First-principles data

| crystal | symmetry | system | observed | theory | remark | result |
|---|---|---|---|---|---|---|
| TaWMo | I4mm | point defect Nb_W, 20% Nb | - | r²SCAN+SOC | - | D(E) averaged from about 0.4 eV below to about 0.4 eV above E_F 0.482 states/eV per atom |
| YAl3N4 | Cmmm | - | - | GGA-PBE | - | lattice constant a 6.143 angstrom; cell parameter along the b axis 8.575 angstrom; lattice parameter c 3.082 angstrom; D_calc 4.620 g/cm3; avg. NN distance r_NN 2.094 angstrom; avg. distance from Al to its 6 NNs 2.130 angstrom |
| CSi3 | P2_1/m | - | - | GGA-PBEsol | - | formation energy from the elements 0.63 eV per atom |
| Hg2SSe(11-20) | P3m1 | 6.4 Å film | - | RPBE | - | calculated bandgap 1.30 eV |
| CrB-type CaSi | Cmcm | Ga substituting for Si, 6.25% Ga | - | GGA-PBEsol | - | lattice constant a 4.479 angstrom; cell parameter along the b axis 10.67 angstrom; lattice parameter c 3.891 angstrom; ⟨d⟩ from the doped site to its 2 NNs 2.502 angstrom; relative variation of the volume per atom 0.724 % |
| CsKO(1 1 0) | F-43m | 7.0 Å film | - | PBE+D3(BJ) | doubtful: it includes the strain energy of another functional's geometry | surface energy per unit area 0.31 J m-2 |
| In2Ga3As5 | Cm | Pb substituting for In (site 2 of 2), 1 in 6 | - | MACE-MPA-0 (machine-learned potential) | - | ΔE_sub 1.01 eV |
| zinc metal | - | (10-10) film, about 12 Å thick, with Ag for the outermost Zn | - | GGA-PBEsol | - | D(E) averaged from about 0.2 eV below to about 0.2 eV above E_F 0.341 states/eV per atom |
| RuIrSi2 | - | (110) film, about 15 Å thick, with Co for the outermost Ru | - | rev-vdW-DF2 | - | D(E) averaged from about 0.2 eV below to about 0.2 eV above E_F 0.503 states/eV per atom |
| hafnium germanate(1 0 0) | I-4m2 | 7.7 Å film | - | WC | doubtful: it includes the strain energy of another functional's geometry | surface energy per unit area 0.99 J m-2 |
| Pt2Ni3Cu(0 0 1) | P2/m | 18.7 Å film | - | GGA-PBEsol | - | D(E) averaged from about 0.2 eV below to about 0.2 eV above E_F 1.769 states/eV per atom |
| IrPtAu2 | P-6m2 | - | - | LDA | - | calculated bandgap 0.00 eV |
| Ga2PSb | Pmn21 | (100) surface, 8.3 Å film | - | PBE+D3 | doubtful: it includes the strain energy of another functional's geometry | surface energy per unit area 0.53 J m-2 |
| GaAlN2 | P3m1 | point defect V_Al^{0}, 36-atom cell, from the pure elements | - | revPBE+D3 | doubtful: it includes the strain energy of another functional's geometry | formation enthalpy 9.60 eV |
| MnCo3(1 1 1) | Pm-3m | 7.9 Å film | - | vdW-DF-C09 | doubtful | D(E) averaged from about 0.2 eV below to about 0.2 eV above E_F 1.817 states/eV per atom |
| tetragonal zirconium(IV) oxide | - | point defect Cu_Zr, 1 in 8 | - | RPBE | doubtful: it includes the strain energy of another functional's geometry | ΔE_sub 11.25 eV |
| VNi2 | - | (001) film, about 8 Å thick | - | r²SCAN | - | D(E) averaged from about 0.2 eV below to about 0.2 eV above E_F 1.368 states/eV per atom |
| Ag3Sn | - | (100) film, about 7 Å thick, with Cu for the outermost Ag | - | WC | - | work function 4.52 eV |
| Ca2PI | R-3m | - | volume 29.75 Å³/atom (diffraction) | GGA-PBE | - | volume per atom 30.0 Å³/atom |
| MgCdIn4O8 | F-43m | - | - | revPBE+D3(BJ) | doubtful | hole conductivity effective mass (directional harmonic mean) 7.449 m₀ |
| Ga2AlAs3(0 1 0) | Imm2 | 18.3 Å film | - | PBE0@PBE | - | calculated minimum direct band gap 2.366 eV |
| silver sesquioxide(0 1 0) | Fdd2 | 12.9 Å film | - | PBE+D3 | - | electron affinity χ 6.74 eV |
| InGaPAs(11-20) | R3m | 6.1 Å film | - | PET-MAD-S 1.6 (machine-learned potential) | - | surface energy per unit area 0.65 J m-2 |
| Na2H6SnO6 | R-3 | - | a = 5.956, c = 14.13 Å (hexagonal, single crystal), density 3 g/cm³ (hexagonal, single crystal) | PBE+D3(BJ) | - | lattice constant a 5.963 angstrom; lattice parameter c 14.01 angstrom; D_calc 3.081 g/cm3; avg. NN distance r_NN 1.246 angstrom; average interlayer spacing 4.669 angstrom |
| SnSi3(11-20) | R3m | 10.2 Å film, hydrogen-capped | - | HSE06 | - | calculated bandgap 1.63 eV |
| TeSe(1 0 0) | C2 | 16.5 Å film | - | GGA-PBEsol | doubtful: it includes the strain energy of another functional's geometry | surface energy per unit area 0.52 J m-2 |
| TiGeSi | Fdd2 | - | - | LDA | - | D(E) averaged from about 0.2 eV below to about 0.2 eV above E_F 0.372 states/eV per atom |
| Mg3HgGe2Se8 | C2 | - | - | GGA-PBE | doubtful | hole conductivity effective mass (directional harmonic mean) 0.947 m₀ |
| 2H-WSSe | - | sheet, 1 layer | WSSe (alloy, P63/mmc): optical gap 1.77 eV (1 layer, micro-photoluminescence peak) | MS2 | - | calculated minimum direct band gap 1.852 eV |
| MgCd5S3Se3 | Pm | point defect V_S^{0} (site 3 of 3), 24-atom cell | - | HSE06@PBE | - | calculated widest band gap in the vicinity of the Fermi level 1.942 eV; calculated occupied-unoccupied gap 1.942 eV |
| HfSn2S3Se3 | - | sheet | - | LAK | - | calculated bandgap 1.18 eV |
| corundum-type gallium sesquioxide | - | - | electronic permittivity 3.69 (α, corundum); Ga2O3 (R-3c): refractive index 2.01 (film, 269 nm, at 633 nm, spectroscopic ellipsometry) | GGA-PBEsol | - | average high-frequency dielectric constant 4.372; direction-averaged n(0) 2.091; refractive index difference n_e − n_o -0.030 |